Calculations on Ti6Al2N [Fm-3m] with MS-PBEl yield a volume of 15 Å³/atom.

With r2SCAN meta-GGA, we obtain for monoclinic ordered Si$_{1.5}$Ge$_{1.5}$N$_4$ [Cc, #9] a volume of 11 Å³/atom.

With r2SCAN meta-GGA, we obtain for tetragonal Fe$_2$CuAl$_3$ [P4/mmm, #123] (+0.75% uniaxial strain along [110]) (remark: doubtful: the cells may be in different spin or electronic states, so their differences needn't come from the stated change) a volume of 12 Å³/atom.

With r2SCAN+SOC, we obtain for trigonal In$_3$PSb$_2$ [P3m1, #156] a volume of 32 Å³/atom.

With HSE06 hybrid DFT, we obtain for orthorhombic ZrTaAu$_8$ [Cmmm, #65] a volume of 18 Å³/atom.

With SCAN, we obtain for tetragonal VMn$_2$ [I4/mmm, #139] a volume of 11 Å³/atom.

Calculations on orthorhombic osmium tetraphosphide [C222$_1$, #20] with GGA-PBEsol yield a volume of 15 Å³/atom.

With rVV10, we obtain for Zr2SSeTe2 [P3m1] a volume of 28 Å³/atom.

With GGA-PBEsol, we obtain for orthorhombic Hg$_3$SSe$_2$ [Imm2, #44] a volume of 28 Å³/atom.

With HISS+SOC, we obtain for triclinic CsSiTe$_3$ [P$\bar{1}$, #2] a volume of 41 Å³/atom.

Calculations on tetragonal BaAu$_2$O$_4$ [I4$_1$/a, #88] with PET-OMAD-S+D3(BJ) (machine-learned potential) yield a volume of 15 Å³/atom. In experiments on it, the volume is 15.14 Å³/atom (diffraction).

With r2SCAN meta-GGA, we obtain for monoclinic Be$_2$Zn$_2$Te$_3$Se [Pm, #6] a volume of 24 Å³/atom.

With MACE-MPA-0 (machine-learned potential), we obtain for AsPO4 [Cmcm] (remark: doubtful: it relaxed to a cell whose proportions differ from the given one's by over 8%) a volume of 16 Å³/atom. Measurements on AsPO4 (Pnma) find a volume of 12.71 Å³/atom (diffraction).

Calculations on RbKCdS2 [I-4m2] with PET-OMat-S (machine-learned potential) yield a volume of 32 Å³/atom.

With HSE06 hybrid DFT, we obtain for hexagonal Hf$_3$Co$_2$In$_3$ [P$\bar{6}$2m, #189] a volume of 18 Å³/atom.

Calculations on monoclinic BaHf₃O₈Sr [Cm] with r2SCAN meta-GGA yield a volume of 16 Å³/atom.